Computed values

We ran r2SCAN on Al$_2$Ag$_6$Ni(001) surface [No. 139] (spin polarization neglected) and found that its work function φ is 4.15 eV.
When Ti$_2$Mg$_2$C [No. 164] is calculated with r2SCAN, the ρ$_{calc}$ is 3.11 g/cm3, the ΔE vs. competing phases is 0 meV/atom, the atomization energy per atom is 4.53 eV/atom and the DOS at E$_F$ is 0.46 per eV per atom.
When Mg$_{22}$Li$_2$N$_7$F$_{25}$ [No. 123] is calculated with r²SCAN+rVV10, the bulk elastic modulus is 113 GPa.
We ran r2SCAN on Ba3Co4Al17 [Cmmm] and found that its bulk elastic modulus is 69 GPa.
When InSr$_5$ [No. 14] is calculated with r2SCAN, the magnetic moment per atom is 0.14 μ_B/atom.
When AuCs [No. 65] is calculated with r²SCAN+rVV10, the magnetic moment per atom is 0.00 μ_B/atom.
We ran r2SCAN on Cu as a dilute alloying solute in 211 MAX phase AlTi$_2$C and found that its Cu solution energy E$_{sol}$ is 0.69 eV, its enthalpy of solution of Cu at saturation is 1.04 eV, its ΔV per Cu atom is -2.9 Å^3 and its change in heat of solution ΔH$_{sol}$ on going from the elemental reference to saturation is 0.35 eV.
We ran r2SCAN on a neutral N vacancy defect in Ti$_8$ON$_4$ [No. 115] (in the nitrogen-rich limit) and found that its defect formation energy is 3.14 eV.
When cubic GeTe [Fm-3m] is calculated with optB86b-vdW, the volume per atom is 26.6 Å^3/atom. Measurements on GeTe (Fm-3m) find a volume of 26.81 Å³/atom (diffraction).
We ran r²SCAN+U on Hf$_3$MnSe$_7$ [No. 147] and found that its ΔE$_f$ is -1.42 eV/atom.
We ran r²SCAN+rVV10 on NbTa$_5$Cs$_6$BrF$_{35}$ [No. 1] and found that its hole self-trapping energy is 1.69 eV and its energy of the self-trapped hole level above the valence band maximum is 3.35 eV.
When Ti$_2$HfN$_2$ [No. 71] is calculated with r2SCAN, the ΔE$_f$ is -1.68 eV/atom.
We ran the study of doping limits (r²SCAN, against HSE06's band edges) on Ga$_3$In$_3$Au$_2$Ag$_4$O$_{12}$ [No. 12] and found that its p-type doping limit above the VBM is -0.88 eV and its depth of the n-type pinning level below the bottom of the conduction band is 0.31 eV.
When Cu$_{16}$Se$_3$S$_5$ [No. 1] is calculated with r2SCAN, the ρ$_{calc}$ is 5.88 g/cm3, the ΔE vs. competing phases is 47 meV/atom and the atomization energy per atom is 3.68 eV/atom.
When BC2N [Cm] is calculated with r²SCAN+rVV10, the bulk elastic modulus is 154 GPa. In the lab, BC2N (cubic) shows a bulk modulus of 282 GPa.
When ZnW$_3$C$_2$N$_2$(0001) surface [No. 194] (slab: large) is calculated with RPBE, the adsorption energy of atomic oxygen at the GGA-RPBE level is 0.44 eV.